Calculated properties

[HSE] 2H-tungsten(IV) selenide [P63/mmc, No. 194], biaxially strained by -0.5% in the (0001) plane: theoretical maximum bandgap in the neighbourhood of the Fermi energy = 1.328 eV, theoretical HOMO-LUMO energy gap ΔE_HL = 1.328 eV [experiment: unstrained WSe2 (layer-type, P63/mmc): band gap = 1.2 eV]
[optB86b-vdW] cubic strontium difluoride: theoretical maximum bandgap in the neighbourhood of the Fermi energy = 6.929 eV, theoretical HOMO-LUMO energy gap ΔE_HL = 6.929 eV
[HSE] aluminium oxide [R3m, No. 160]: theoretical maximum bandgap in the neighbourhood of the Fermi energy = 5.754 eV, theoretical HOMO-LUMO energy gap ΔE_HL = 5.754 eV [experiment: Al2O3 (α (corundum), R-3c): band gap = 9.0 eV (approximate value)]
[DFT-LDA] Mg2ZnO3 [P3m1, No. 156], aluminum at the magnesium position (Al_Mg) (site 3 of 4), 8.33% Al-doped: theoretical maximum bandgap in the neighbourhood of the Fermi energy = 1.486 eV, theoretical HOMO-LUMO energy gap ΔE_HL = 0.000 eV
[LAK] ordered Sn0.75Ge0.25O2 [P2, No. 3]: theoretical maximum bandgap in the neighbourhood of the Fermi energy = 2.234 eV, theoretical HOMO-LUMO energy gap ΔE_HL = 2.234 eV
[PBE0@PBE] CdSbSe3, neutral selenium vacancy (V_Se) in a sheet, calculated in a cell of 30 atoms: theoretical maximum bandgap in the neighbourhood of the Fermi energy = 2.356 eV, theoretical HOMO-LUMO energy gap ΔE_HL = 2.356 eV
[GGA-PBE] ordered Ge0.5Si2.5N4 [Pm, No. 6], neutral nitrogen self-interstitial (N_i), calculated in a cell of 28 atoms: theoretical maximum bandgap in the neighbourhood of the Fermi energy = 2.480 eV, theoretical HOMO-LUMO energy gap ΔE_HL = 0.789 eV
[GGA-PBEsol] thorium oxide [I4/mmm, No. 139], chlorine at the oxygen position (Cl_O), -2% biaxial strain in the (001) plane, 1/16 doping: theoretical maximum bandgap in the neighbourhood of the Fermi energy = 3.942 eV, theoretical HOMO-LUMO energy gap ΔE_HL = 0.000 eV [experiment: undoped ThO2 (fluorite (cubic), Fm-3m): band gap = 5.4 eV (single crystal, spectroscopic ellipsometry)]
[HSE06@PBE] ordered Hf0.25Zr0.75O2 [Amm2, No. 38], neutral zirconium self-interstitial (Zr_i), calculated in a cell of 24 atoms: theoretical maximum bandgap in the neighbourhood of the Fermi energy = 3.208 eV, theoretical HOMO-LUMO energy gap ΔE_HL = 1.573 eV
[GGA-PBEsol] ordered CdS0.5Se0.5 [P3m1, No. 156]: theoretical maximum bandgap in the neighbourhood of the Fermi energy = 0.612 eV, theoretical HOMO-LUMO energy gap ΔE_HL = 0.612 eV
[GGA-PBEsol] ordered Hf0.25Zr0.5Ti0.25O2 [P2, No. 3]: theoretical maximum bandgap in the neighbourhood of the Fermi energy = 2.975 eV, theoretical HOMO-LUMO energy gap ΔE_HL = 2.975 eV
[PBE+D3(BJ)] Ga4Se3S [P3m1], Sb substituting for Se (site 1 of 3), under +2% of biaxial strain in the (0001) plane, 1 in 12 (remark: doubtful): theoretical maximum bandgap in the neighbourhood of the Fermi energy = 0.506 eV